Simulation summary

| formula | space group | system | functional | remark | result | experimental value |
|---|---|---|---|---|---|---|
| orthorhombic Sr3Mg2Au3Sn(010) surface | Amm2 | t_film = 13.5 Å | PET-OMAD-S (machine-learned potential) | - | surface formation energy 0.71 J/m2 | - |
| monoclinic CoC6N6H8O2 | C2/m | - | GGA-PBEsol | - | maximum atom-resolved spin moment 2.543 μB | - |
| monoclinic Sr2GeF8 | C2/m | - | GGA-PBEsol | - | atomic volume 14.7 Å3/atom | - |
| CsCl-type RhIn | - | Mn atom occupying a Rh lattice site, substituted fraction x = 1/16 | vdW-DF | doubtful: it includes the strain energy of another functional's geometry | substitution energy 1.84 eV | - |
| Zn2Ga2Al3 | C2/m | (100) surface, 17.1 Å film | BLYP | - | D(E) averaged from about 0.2 eV below to about 0.2 eV above EF 0.358 states/eV per atom | - |
| tetragonal HfNi6Sn | P4/mmm | Cd atom occupying a Sn lattice site, substituted fraction x = 1/4 | r2SCAN meta-GGA | doubtful: the average over energy may be far from the value at the Fermi level itself, and can even change the other way | D(E) averaged from about 0.4 eV below to about 0.4 eV above EF 0.697 states/eV per atom | - |
| rock-salt HfN | Fm-3m | - | MS-PBEl | - | D(E) averaged from about 0.4 eV below to about 0.4 eV above EF 0.291 states/eV per atom | - |
| Zr3B4 | Immm | (010) surface, 8.8 Å film | r2SCAN meta-GGA | - | surface formation energy 3.17 J/m2 | - |
| rhombohedral Ti2Cr2CN3(11-20) surface | R-3m | t_film = 7.4 Å | DFT-LDA | - | D(E) averaged from about 0.2 eV below to about 0.2 eV above EF 0.650 states/eV per atom; maximum atom-resolved spin moment 0.003 μB | - |
| Ta5Ga3 | I4/mcm | - | r2SCAN meta-GGA | - | D(E) averaged from about 0.4 eV below to about 0.4 eV above EF 0.550 states/eV per atom | - |
| tetragonal Mg2Y | I4_1/amd | - | GGA-PBEsol | - | second-order elastic constant C33 44.54 GPa; second-order elastic constant C44 35.51 GPa; Poisson's ratio (Voigt–Reuss–Hill average) 0.316 | - |
| tetragonal MnCoFe2Pd6Ni6 | I4mm | - | LAK | - | D(E) averaged from about 0.4 eV below to about 0.4 eV above EF 0.626 states/eV per atom; electron spin polarization in an energy window around EF -56.99 %; maximum atom-resolved spin moment 3.882 μB | - |
| Sc3NiAl5 | P31m | neutral Ar interstitial, 27-atom cell, from the pure elements | r2SCAN meta-GGA | - | formation enthalpy 6.72 eV | - |
| hexagonal PtCu3 | P6_3/mmc | Ga atom occupying a Pt lattice site, 25% Ga-doped | OFR2 | - | D(E) averaged from about 0.4 eV below to about 0.4 eV above EF 0.354 states/eV per atom | - |
| zircon-type LuVO4 | I41/amd | Ir substituting for V, 1 in 6 | DD-RSH-CAM | - | computed gap between the highest occupied and lowest unoccupied levels 3.618 eV | - |
| triclinic CuC4NH3I | P-1 | Au atom occupying a Cu lattice site, substituted fraction x = 1/4 | DFT-LDA | - | computed largest energy gap near the Fermi level 0.829 eV; computed gap between the highest occupied and lowest unoccupied levels 0.829 eV | undoped CuC4NH3I (P-1): optical gap = 2.28 eV (powder, diffuse reflectance) |
| rhombohedral Co3Zn | R-3m | - | GGA-PBEsol | without LO-TO splitting | highest phonon wavenumber at q = 0 (without LO–TO splitting) 304 cm⁻¹ | - |
| monoclinic AgCuS6 | C2/m | atomically thin sheet, thickness of 2 layers | r2SCAN+D3(BJ) | - | average distance from each atom to its closest neighbor 2.123 angstrom; thickness t measured between outermost atomic centres 13.39 angstrom; average spacing between neighboring layers 7.899 angstrom | - |
| tetragonal La2Ir3PdAl4 | P-4m2 | Pt atom occupying a Pd lattice site, substituted fraction x = 1/4 | r2SCAN+SOC | - | D(E) averaged from about 0.4 eV below to about 0.4 eV above EF 0.588 states/eV per atom | - |
| orthorhombic plumbous oxide | - | Re atom occupying a Pb lattice site, substituted fraction x = 1/16 | DFT-LDA | doubtful: it includes the strain energy of another functional's geometry | substitution energy 3.10 eV | - |
| hexagonal MgCu3Zn2(10-10) surface | P6_3/mmc | t_film = 3.6 Å | HSE06 hybrid DFT | - | computed VBM–CBM gap 0.00 eV | - |
| Ag4TeSe5 | I4/m | (110) surface, 6.2 Å film | GGA-PBEsol | - | work function Φ 5.18 eV | - |
| BeCd3S2Te2 | R3m | (11-20) surface, 8.4 Å film | r2SCAN meta-GGA | - | VBM depth below vacuum 5.84 eV | - |
| Ti2VGe6 | C222 | neutral Ti vacancy, 36-atom cell | HSE06 hybrid DFT | - | D(E) averaged from about 0.4 eV below to about 0.4 eV above EF 0.333 states/eV per atom | - |
| L12-ordered Fe3Pt | - | Pd atom occupying a Fe lattice site, substituted fraction x = 1/24 | GGA-PBEsol | doubtful | total magnetization of the cell 63.19 μB | - |
| monoclinic Ti5Mo3C2N2 | C2 | - | r2SCAN meta-GGA | - | cell parameter a 5.887 angstrom; b lattice parameter 8.673 angstrom; c 5.949 angstrom | - |
| C40 tantalum digermanide(0001) surface | P6_422 | t_film = 11.2 Å | MVS | - | computed VBM–CBM gap 0.00 eV | bulk TaGe2 (C40, P6222): band gap = 0 eV (a metal, no gap) |
| tetragonal PdAsO4 | I4_1md | Sn atom occupying an As lattice site, substituted fraction x = 1/6 | GGA-PBEsol | - | D(E) averaged from about 0.4 eV below to about 0.4 eV above EF 0.303 states/eV per atom | - |
| orthorhombic lead palladium oxide | Imma | - | HSEsol | doubtful: the average over energy may be far from the value at the Fermi level itself, and can even change the other way | D(E) averaged from about 0.4 eV below to about 0.4 eV above EF 0.004 states/eV per atom | - |
| orthorhombic MnZnSnSe4 | Imma | neutral Se self-interstitial, supercell of 28 atoms | r2SCAN meta-GGA | - | D(E) averaged from about 0.4 eV below to about 0.4 eV above EF 0.220 states/eV per atom; electron spin polarization in an energy window around EF 35.42 %; total magnetization of the cell 18.84 μB; maximum atom-resolved spin moment 4.403 μB | - |
| orthorhombic Mn2Co2Ni2Au2N | Fmmm | - | GGA-PBEsol | - | magnetic moment per atom 1.02 μB/atom | - |
| monoclinic ordered MgBr0.5I1.5 | Pm | atomically thin sheet, 1-layer slab | r2SCAN+rVV10 | - | ΔEf -1.53 eV per atom | - |